PbCsClBr2 (space group P4/mmm, tetragonal) / GGA-PBE / harmonic average of the effective mass of holes over crystal directions: 0.183 mₑ
zinc-blende gallium phosphide / PBE+D3 / computed VBM–CBM gap: 1.61 eV; vs lab value: band gap = 2.25 eV (p-type)
Al3N2Sb (space group P3m1, trigonal) / GGA-PBE / density: 4.063 g cm⁻³ / average nearest-neighbor distance: 2.051 Å / lattice constant a: 3.116 Å / lattice constant c: 11.22 Å / average nearest-neighbor distance at the 4-coordinate Sb site: 3.028 Å
NiKPS4 (space group P4_2/mnm, tetragonal), under biaxial strain of +3% in the (001) plane / r²SCAN / CBM effective mass: 1.26 mₑ
B2 AgSc (space group Pm-3m, cubic) / LDA / single-crystal elastic constant C44: 50.92 GPa / Hill-averaged Poisson ratio: 0.346 / polycrystalline longitudinal sound velocity: 4.678 km s⁻¹ / S-wave velocity of the polycrystalline material: 2.272 km s⁻¹ / θD from the mean sound velocity: 287.0 K
TaNbCN (space group P3m1) / GGA-PBEsol / K0: 229 GPa
CuCaOTe (space group Pmmm, orthorhombic) / PW91 (remark: doubtful: it includes the strain energy of another functional's geometry) / E_form: -0.72 eV per atom
calcium fluoride (CaF2) (space group Pnma, orthorhombic) / GGA-PBE / lowest ω_opt(Γ) (< 0 if imaginary): 80.67 cm-1
Hg2Pb2S3Se (space group P3m1, trigonal), under 3 GPa / GGA-PBEsol / relative change in volume ΔV/V0: -6.275 %
InMg (space group P-6m2, hexagonal) / LDA / average volume per atom: 22.3 A^3/atom; vs lab value: InMg (P4/mmm): volume = 23.03 Å³/atom (diffraction)
InCsO2 (space group P6_3/mmc, hexagonal) / GGA-PBEsol (remark: without LO-TO splitting) / top zone-centre optical mode: 464 cm-1
Mg6S4SeTe (space group P3m1) / PET-OMat-S (machine-learned potential) / E_form: -1.27 eV per atom
ordered In0.75Al0.25N (space group Cm, monoclinic), under biaxial strain of -0.75% in the (001) plane / HSE06@PBE / computed minimum direct band gap: 1.364 eV
NbLiNaO2 (space group Cm, monoclinic) / PET-OMat-S (machine-learned potential) / K0: 72 GPa
anti-CdCl2-type cesium oxide / GGA-PBEsol (remark: without LO-TO splitting) / top zone-centre optical mode: 287 cm-1
ordered Sn0.5Si0.5O2 (space group P-42_1m, tetragonal), under biaxial strain of +1.5% in the (001) plane / rigid-ion Morse (force field) / average volume per atom: 10.3 A^3/atom